DFT results

Compound; Space group; Case; Functional; V/N [Å^3/atom]; experiment
delta-WN; P-6m2; -; DFT-r2SCAN; 10.3; volume = 10.23 Å³/atom (diffraction)
MoC; P63/mmc; -; DFT-PBEsol; 10.3; -
Cl2Cu3O4Sr2; I4/mmm; -; MACE-MPA-0 (machine-learned potential); 18.0; volume = 17.07 Å³/atom (diffraction)
defect chalcopyrite CdAl2Te4; I-4; -; DFT-PBE; 33.7; -
AuRbSe; Cmcm; +3% biaxial strain in the (001) plane; DFT (LDA); 30.4; unstrained AuRbSe (Cmcm): volume = 31.76 Å³/atom (diffraction)
WTa2; Fmmm; -; EAM (force field); 17.2; -
Al6N8SiZn; Pm; -0.75% biaxial strain in the (010) plane; DFT-PBE; 10.5; -
ordered Hf0.75Ti0.25N; Pm-3m; +1.5% uniaxial strain along [111]; DFT-r2SCAN; 11.2; -